DFT results

According to PBE, GdYSb₂ in R3̄m, #166 has a lattice parameter a of 4.411 Å, a unit cell dimension c of 21.61 Å, a mass per unit volume of 6.697 g/cc and a mean nearest-neighbour (NN) spacing of 3.115 Å.
At the PBEsol level, PbRu3O8 in C2/m (-1% uniaxial strain along [001]) shows a lattice parameter a of 9.091 Å, a lattice constant b of 6.459 Å, a unit cell dimension c of 4.616 Å, a mass per unit volume of 7.825 g/cc, a mean nearest-neighbour (NN) spacing of 1.955 Å and a d_min(O–first shell) of 1.906 Å.
At the PBEsol level, InGaN₂ in Cm, #8 (-3% uniaxial strain along [001]) shows a lattice parameter a of 5.867 Å, a lattice constant b of 10.15 Å, a unit cell dimension c of 5.267 Å, a mass per unit volume of 6.749 g/cc, a mean nearest-neighbour (NN) spacing of 1.986 Å and a d_min(N–first shell) of 1.920 Å.
According to r2SCAN, rock-salt zinc oxide has a lattice parameter a of 4.268 Å, a mass per unit volume of 6.951 g/cc and a mean nearest-neighbour (NN) spacing of 2.134 Å. Experiment gives it a = 4.28 Å (rock-salt (NaCl), metastable, retained after pressure release, energy-dispersive X-ray diffraction) and a density of 6.91 g/cm³ (rock salt).
According to PBEsol, BiCuSeO in P4/nmm has a lattice parameter a of 3.899 Å, a unit cell dimension c of 8.888 Å, a mass per unit volume of 9.034 g/cc, a mean nearest-neighbour (NN) spacing of 2.404 Å, a d_min(Se–first shell) of 2.485 Å and a longest Se bond length in the first coordination shell of 2.485 Å. Experimentally, BiCuSeO (P4/nmm) has a = 3.926, c = 8.918 Å (ZrCuSiAs-type tetragonal, ceramic, 300 K, XRD Rietveld refinement) and a density of 8.9 g/cm³ (298 K, theoretical density from cell).
At the r2SCAN level, SnWO₅ in Pmm2, #25 (at 12 GPa) shows a lattice parameter a of 3.760 Å, a lattice constant b of 13.09 Å, a unit cell dimension c of 3.757 Å, a mass per unit volume of 6.872 g/cc, a mean nearest-neighbour (NN) spacing of 1.862 Å and a d_min(O–first shell) of 1.769 Å.
According to PBE, SnGe9Si6 in P3m1 has a lattice parameter a of 4.015 Å, a unit cell dimension c of 26.42 Å, a mass per unit volume of 4.236 g/cc and a mean nearest-neighbour (NN) spacing of 2.445 Å.
At the PBEsol level, MgV₂O₄ in I4₁/amd, #141 (+1% biaxial strain in the (001) plane) shows a lattice parameter a of 5.906 Å, a unit cell dimension c of 8.326 Å, a mass per unit volume of 4.350 g/cc, a mean nearest-neighbour (NN) spacing of 1.962 Å, a d_min(V–first shell) of 2.003 Å and a longest V bond length in the first coordination shell of 2.020 Å. When unstrained MgV2O4 (spinel, Fd-3m) is measured, the density is 4.246 g/cm³ (X-ray density).
At the PBEsol level, SnSi3C2Ge2 in P3m1 shows a lattice parameter a of 3.589 Å, a unit cell dimension c of 12.04 Å, a mass per unit volume of 4.601 g/cc and a mean nearest-neighbour (NN) spacing of 2.069 Å.
According to r2SCAN, rock-salt AgBr in Fm-3m has a lattice parameter a of 5.783 Å, a mass per unit volume of 6.449 g/cc, a mean nearest-neighbour (NN) spacing of 2.891 Å, a d_min(Br–first shell) of 2.891 Å and a longest Br bond length in the first coordination shell of 2.891 Å. When AgBr (Fm-3m) is measured, a = 5.774 Å (fcc) and the density is 6.47 g/cm³ (single crystal, 293 K).
At the LDA level, Co₃Cu₂ in Immm, #71 shows a lattice parameter a of 2.435 Å, a lattice constant b of 3.513 Å, a unit cell dimension c of 12.12 Å, a mass per unit volume of 9.738 g/cc, a mean nearest-neighbour (NN) spacing of 2.412 Å and a d_min(Cu–first shell) of 2.407 Å.
According to r2SCAN, HfWMo₂N₄ in C2/m, #12 (+3% biaxial strain in the (001) plane) has a lattice parameter a of 12.85 Å, a lattice constant b of 3.011 Å, a unit cell dimension c of 4.962 Å, a mass per unit volume of 11.59 g/cc, a mean nearest-neighbour (NN) spacing of 2.208 Å and a d_min(W–first shell) of 2.218 Å.
According to r2SCAN+D3(BJ), Bi₂Sb₄SeTe₈ in Cm, #8 (+3% biaxial strain in the (100) plane) has a lattice parameter a of 22.01 Å, a lattice constant b of 4.420 Å, a unit cell dimension c of 11.77 Å, a mass per unit volume of 6.560 g/cc, a mean nearest-neighbour (NN) spacing of 2.997 Å and a d_min(Sb–first shell) of 2.726 Å.
At the PBEsol level, barium hafnium sulfide in P3m1, #156 shows a lattice parameter a of 4.433 Å, a unit cell dimension c of 7.177 Å, a mass per unit volume of 5.602 g/cc and a mean nearest-neighbour (NN) spacing of 2.642 Å.
At the PBEsol level, cubic zirconium nitride shows a lattice parameter a of 4.552 Å, a mass per unit volume of 7.410 g/cc and a mean nearest-neighbour (NN) spacing of 2.276 Å. As measured, it has a = 4.56 Å (cubic, 298 K) and a density of 7.09 g/cm³ (fcc).
According to PBEsol, Pb₂GeSiO₈ in Cmm2, #35 (+1% biaxial strain in the (010) plane) has a lattice parameter a of 6.598 Å, a lattice constant b of 6.535 Å, a unit cell dimension c of 6.307 Å, a mass per unit volume of 7.855 g/cc, a mean nearest-neighbour (NN) spacing of 1.901 Å and a d_min(Ge–first shell) of 1.908 Å.
According to PBE, TaWCO in P3m1, #156 has a lattice parameter a of 3.031 Å, a unit cell dimension c of 6.476 Å, a mass per unit volume of 12.66 g/cc and a mean nearest-neighbour (NN) spacing of 2.049 Å.
At the PBE+D3(BJ) level, HfMoS₄ in Pm, #6 (-1% biaxial strain in the (001) plane) shows a lattice parameter a of 5.774 Å, a lattice constant b of 3.268 Å, a unit cell dimension c of 6.178 Å, a mass per unit volume of 6.023 g/cc, a mean nearest-neighbour (NN) spacing of 2.438 Å and a d_min(Hf–first shell) of 2.495 Å.
At the PBEsol level, BST50 in Imm2, #44 shows a lattice parameter a of 5.581 Å, a lattice constant b of 7.845 Å, a unit cell dimension c of 5.595 Å, a mass per unit volume of 5.649 g/cc, a mean nearest-neighbour (NN) spacing of 2.062 Å and a d_min(Ba–first shell) of 2.736 Å.
At the PBE level, VNbO4 in Cmmm (+0.5% biaxial strain in the (100) plane) shows a lattice parameter a of 6.613 Å, a lattice constant b of 6.765 Å, a unit cell dimension c of 3.016 Å, a mass per unit volume of 5.115 g/cc, a mean nearest-neighbour (NN) spacing of 2.003 Å and a d_min(Nb–first shell) of 2.004 Å.
According to PBEsol, MgAgN in Pnma, #62 has a lattice parameter a of 7.599 Å, a lattice constant b of 3.568 Å, a unit cell dimension c of 5.714 Å, a mass per unit volume of 6.267 g/cc, a mean nearest-neighbour (NN) spacing of 2.244 Å and a d_min(Mg–first shell) of 2.208 Å.
According to r2SCAN, KScHf2O6 in Amm2 (at 10 GPa) has a lattice parameter a of 8.027 Å, a lattice constant b of 5.564 Å, a unit cell dimension c of 5.756 Å, a mass per unit volume of 6.937 g/cc, a mean nearest-neighbour (NN) spacing of 2.063 Å and a d_min(O–first shell) of 1.980 Å.
At the PBE level, MgCd₃Zn₂S₆ in P3m1, #156 (+0.75% uniaxial strain along [1-100]) shows a lattice parameter a of 4.057 Å, a unit cell dimension c of 19.91 Å, a mass per unit volume of 4.028 g/cc, a mean nearest-neighbour (NN) spacing of 2.452 Å, a d_min(Mg–first shell) of 2.459 Å and a longest Mg bond length in the first coordination shell of 2.469 Å.
At the r2SCAN level, AgLiTa₂S₆ in Cmmm, #65 (at 4.5 GPa) shows a lattice parameter a of 9.003 Å, a lattice constant b of 9.018 Å, a unit cell dimension c of 4.711 Å, a mass per unit volume of 5.810 g/cc, a mean nearest-neighbour (NN) spacing of 2.454 Å and a d_min(Ta–first shell) of 2.355 Å.
According to PBEsol, Mn2Fe2PdNi3 in P4mm (+1.5% uniaxial strain along [001]) has a lattice parameter a of 2.614 Å, a unit cell dimension c of 13.93 Å, a mass per unit volume of 8.796 g/cc, a mean nearest-neighbour (NN) spacing of 2.503 Å, a d_min(Fe–first shell) of 2.474 Å and a longest Fe bond length in the first coordination shell of 2.648 Å.
At the PBEsol level, Sc₇AlN₈ in C2/m, #12 (+1.5% uniaxial strain along [010]) shows a lattice parameter a of 13.61 Å, a lattice constant b of 3.174 Å, a unit cell dimension c of 10.34 Å, a mass per unit volume of 4.313 g/cc, a mean nearest-neighbour (NN) spacing of 2.185 Å and a d_min(N–first shell) of 2.153 Å.
According to PBE, a sheet of WSeTe has a lattice parameter a of 3.437 Å, a mean nearest-neighbour (NN) spacing of 2.619 Å, a geometric thickness (center to center of the outermost atoms) of 3.496 Å, a d_min(W–first shell) of 2.564 Å and a longest W bond length in the first coordination shell of 2.729 Å.
At the PBEsol level, FePt₂Ni in P4/mmm, #123 shows a lattice parameter a of 3.810 Å, a unit cell dimension c of 3.630 Å, a mass per unit volume of 15.90 g/cc and a mean nearest-neighbour (NN) spacing of 2.631 Å. In experiments on it, a = 3.871, c = 3.635 Å (ferronickelplatinum) and the density is 15.39 g/cm³ (ferronickelplatinum).
According to r2SCAN, Sc₃GaAlN₅ in I4mm, #107 (+0.75% biaxial strain in the (001) plane) has a lattice parameter a of 3.135 Å, a unit cell dimension c of 21.72 Å, a mass per unit volume of 4.693 g/cc, a mean nearest-neighbour (NN) spacing of 2.115 Å, a d_min(Al–first shell) of 2.065 Å and a longest Al bond length in the first coordination shell of 2.216 Å.
At the PBE level, BaAu₂PbO₄ in C2/m, #12 (+1.5% biaxial strain in the (001) plane) shows a lattice parameter a of 12.62 Å, a lattice constant b of 3.863 Å, a unit cell dimension c of 6.883 Å, a mass per unit volume of 8.123 g/cc, a mean nearest-neighbour (NN) spacing of 2.111 Å and a d_min(Ba–first shell) of 2.656 Å.
According to PBEsol, bismuth phosphate in Cmcm, #63 (at 3 GPa) has a lattice parameter a of 6.934 Å, a lattice constant b of 6.279 Å, a unit cell dimension c of 7.106 Å, a mass per unit volume of 6.526 g/cc, a mean nearest-neighbour (NN) spacing of 1.683 Å and a d_min(P–first shell) of 1.542 Å. As measured, BiPO4 (P21/m) at ambient pressure has a density of 6.323 g/cm³.
At the PBEsol level, Si5GeN8 in Pm (+1.2% uniaxial strain along [010]) shows a lattice parameter a of 7.660 Å, a lattice constant b of 2.974 Å, a unit cell dimension c of 7.683 Å, a mass per unit volume of 3.554 g/cc, a mean nearest-neighbour (NN) spacing of 1.743 Å and a d_min(N–first shell) of 1.721 Å.